When CO2 (space group C2/m) is calculated with hybrid DFT (HSE06), the computed smallest direct gap is 8.644 eV.
When CuAg3Cd2Ge2S2Te6 (space group P1) (P = 2 GPa) is calculated with hybrid DFT (HSE06), the computed smallest direct gap is 0.830 eV.
When In2TiCl6 (space group P-3m1) is calculated with DD-RSH-CAM, the computed smallest direct gap is 3.114 eV.
When Cs2PdSe2 (space group Immm) is calculated with hybrid DFT (HSE06), the computed smallest direct gap is 2.367 eV.
We ran HSE06+D3 on rhombohedral MoS2 (shear strain of +6.75% between the [11-20] and [0001] directions) and found that its computed smallest direct gap is 2.262 eV, its hole mass (harmonic mean over directions) is 0.710 m_e, its energy relative to the unstrained cell is 2.831 meV/atom and its shear stress is 0.828 GPa. Experimentally, unstrained MoS2 (2H, P63/mmc) has a hole mass of 0.8 m_e (in the basal plane, 20 K, ARPES).
When ZrO2 (space group Pca2_1) (-3% (010) biaxial strain) is calculated with DFT (LDA), the computed smallest direct gap is 4.014 eV. When unstrained ZrO2 (monoclinic, P21/c) is measured, the smallest direct gap is 5.3 eV (electron energy loss spectroscopy).
We ran HSE12 on Pb4GeSTe4 (space group I4mm) and found that its computed smallest direct gap is 0.831 eV.
We ran hybrid DFT (HSE06) on Cd8SeTe7 (space group Pmm2) (in the Hg8SeTe7 lattice) and found that its computed smallest direct gap is 1.341 eV.
We ran LAK on Sc5AgS8 (space group F-43m) (-1% (111) biaxial strain) and found that its computed smallest direct gap is 1.869 eV.
When Hf2Pt2S3Se5 (space group P3m1) (P = 2 GPa) is calculated with HSE12s, the computed smallest direct gap is 1.462 eV.
When K2RbAsF6 (space group Fm-3m) is calculated with LAK, the computed smallest direct gap is 4.487 eV.
We ran r2SCANh on TiClI3 (space group P6_3mc) and found that its computed smallest direct gap is 2.860 eV.